DFT results

LuHfSbO₆ (P2/c) by r²SCANh → energy of formation -2.97 eV/atom
monoclinic CaC₂-II by r2SCAN meta-GGA → energy of formation -0.13 eV/atom; vs observed: CaC2 (I4/mmm): formation enthalpy = -61 kJ/mol, or -0.21 eV/atom (298 K, literature experimental value)
Nb₂V₂IrAl (Cmcm) by r2SCAN meta-GGA → energy of formation -0.48 eV/atom
CsLiHgS₂ (Cmme) by r²SCAN+rVV10 → energy of formation -1.07 eV/atom